Calculated properties

Q: What does LDA give for RuCo2NiSi8 in P2/m (remark: doubtful: it includes the strain energy of another functional's geometry)?
A: The formation energy from the elements is -0.50 eV per atom.

Experiment gives FeCO3 (R-3c) a = 4.689, c = 15.373 Å (siderite) and a density of 3.96 g/cm³ (siderite, specific gravity).
Task: estimate the r²SCAN result for siderite (FeCO$_3$).
Answer: unit-cell parameter a 4.704 Å, c lattice constant 15.00 Å, density ρ 4.014 g/cm3, avg. NN distance r$_{NN}$ 1.459 Å, shortest center-to-vertex distance in the O coordination polyhedron 1.291 Å and distance from O to its farthest first-shell neighbor 1.291 Å

Experimentally, TiO2 (anatase, I41/amd) has an electron mass of 1 m_e (smallest effective mass, slightly oxygen-deficient).
Q: What does GFN1-xTB (tight binding) give for TiO$_2$(B) in C2/m (remark: doubtful)?
A: The effective mass of electrons is 2.45 mₑ.

Q: What does HSE06 give for Y$_4$O$_3$S$_3$ in P2/m?
A: The theoretical bandgap is 1.70 eV.

Task: estimate the r²SCAN result for LiCaTiH$_6$ in F$\bar{4}$3m (remark: doubtful: it includes the strain energy of another functional's geometry).
Answer: formation energy from the elements -0.24 eV per atom

Task: estimate the PW91+U result for CsTiOSe in Pmm2.
Answer: total magnetic moment per atom 0.25 μB per atom

Q: What does PBEsol give for W$_4$Mo in R$\bar{3}$m?
A: The density of electronic states g(E) within roughly 0.2 eV on either side of the Fermi level is 0.459 states/eV per atom.

Q: What does PBE give for Ru3MnO8 in C2/m (+1.5% biaxial strain in the (001) plane)?
A: The density of electronic states g(E) within roughly 0.4 eV on either side of the Fermi level is 0.601 states/eV per atom, the spin polarisation of the electronic states near the Fermi level is 4.32 %, the largest atomic spin magnetic moment is 2.314 Bohr magnetons, the E$_{strain}$ is 3.966 meV per atom and the direction-averaged in-plane stress σ$_{ip}$ (positive for tension) is 4.140 GPa.

Task: estimate the r2SCAN+rVV10 result for a 2D sheet of W$_2$Se$_3$S (+1% biaxial strain in its plane) (remark: doubtful).
Answer: ionisation energy 5.68 eV

Task: estimate the HSE06 result for Lu$_4$C$_2$TeSe in R3m (on the lattice of In4C2TeSe).
Answer: theoretical bandgap 0.60 eV

Task: estimate the GW (G0W0@PBE) result for HfZrO$_4$ in Cmmm (-0.8% uniaxial strain along [001]).
Answer: theoretical bandgap 5.24 eV

Q: What does SevenNet-l3i5 (machine-learned potential) give for Mn$_3$FeF$_8$ in P2/m?
A: The cell volume per atom is 13.5 Å³/atom.

In experiments on unstrained BaSe (Fm-3m), the band gap is 3.7 eV.
Q: What does PBEsol+SOC give for BaSe in Fm$\bar{3}$m (on the lattice of SrSe)?
A: The theoretical bandgap is 1.44 eV.

Task: estimate the SevenNet-l3i5 (machine-learned potential) result for Y$_4$SbO$_4$Cl in C2/m.
Answer: Hill-averaged shear modulus G$_H$ 24.13 GPa and modulus of elasticity (Hill average) 65.00 GPa

Task: estimate the PBE+U result for Cd$_2$MnO$_3$ in Immm.
Answer: unit-cell parameter a 3.299 Å, lattice parameter b 4.722 Å and c lattice constant 9.969 Å

As measured, Zn3In2S6 (P3m1) has a volume of 22.29 Å³/atom (diffraction).
Task: estimate the LDA result for Zn$_3$In$_2$S$_6$ in P3m1.
Answer: cell volume per atom 20.3 Å³/atom

Q: What does PBE give for pyrochlore Bi$_2$Sn$_2$O$_7$ (+2% uniaxial strain along [001])?
A: The effective mass of electrons is 0.39 mₑ.

Task: estimate the Stillinger-Weber (force field) result for Cd4SSeTe2 in No. 6 ((001) biaxial strain, ε = -3%).
Answer: cell volume per atom 28.8 Å³/atom

Task: estimate the LDA result for ZrN in P6$_3$/mmc (-1% biaxial strain in the (11-20) plane) (remark: doubtful).
Answer: average Fermi velocity 4.930 10⁵ m/s

Q: What does PBE give for Sc3InN4 in C2/m (+0.75% biaxial strain in the (001) plane) (remark: without LO-TO splitting)?
A: The highest phonon wavenumber at q = 0 (without LO–TO splitting) is 589 cm⁻¹.

Task: estimate the r2SCAN+rVV10 result for NbTeF2 in P4/mmm (remark: doubtful: the pseudopotential, basis or grid may have caused an error).
Answer: cell volume per atom 22.7 Å³/atom

Task: estimate the LDA result for ScInGa$_2$O$_6$ in Cm (remark: doubtful: it includes the strain energy of another functional's geometry).
Answer: formation energy from the elements -2.46 eV per atom

Q: What does WC give for BaHg$_2$As$_2$ in I4/mmm?
A: The lowest q = 0 optical phonon frequency ν$_{opt}$ (minus sign if imaginary) is 48.56 cm⁻¹.

Q: What does r²SCAN give for VTaSe4 in P-6m2 (remark: doubtful: it includes the strain energy of another functional's geometry)?
A: The formation energy from the elements is -0.85 eV per atom.